silicon diselenide (SiSe2) in P2_1/c, No. 14 / r2SCAN+rVV10 / elastic constant C11: 24.6 GPa / elastic constant C12: 10.5 GPa / elastic constant C13: 1.7 GPa / elastic constant C22: 21.2 GPa / elastic constant C23: 11.8 GPa / elastic constant C33: 49.4 GPa
Nb2BSb in P6_3/mmc, No. 194 / r2SCAN meta-GGA / average Bader volume of Nb: 14.1 Å3 / average Bader volume of B: 13.1 Å3 / average Bader volume of Sb: 24.7 Å3
Mo2CrS4 in C2/c, No. 15 / r2SCAN meta-GGA / atomic volume: 16.7 Å3/atom; vs measured: Mo2CrS4 (Cc): volume 16.10 Å³/atom (diffraction)
Fe6MnSi in Cmmm, No. 65 / r2SCAN meta-GGA / computed E_gap: 0.00 eV
InAgScLi in F-43m, No. 216 / r2SCAN meta-GGA / Sc 3d electron count per atom (filled states): 1.9 / centroid of the occupied Sc 3d PDOS (E_F = 0): -1.67 eV / Ag 4d electron count per atom (filled states): 9.7 / centroid of the occupied Ag 4d PDOS (E_F = 0): -5.57 eV / In 5s electron count per atom (filled states): 1.3 / centroid of the occupied In 5s PDOS (E_F = 0): -6.17 eV
Ir2Rh3Ni2 in P-1, No. 2 / r2SCAN meta-GGA / site-projected magnetic moment of Ni: 0.60 μB / site-projected magnetic moment of Ir: 0.13 μB
ZrRh3Ba4O12 in R-3m, No. 166 / r2SCAN meta-GGA / elastic constant C11: 214 GPa / elastic constant C12: 84.3 GPa / elastic constant C13: 83.1 GPa / elastic constant C33: 237 GPa / elastic constant C44: 31.2 GPa / elastic constant C14: 2.3 GPa
C11H12N2OS in P-1 / r2SCAN+rVV10 / compression modulus: 13 GPa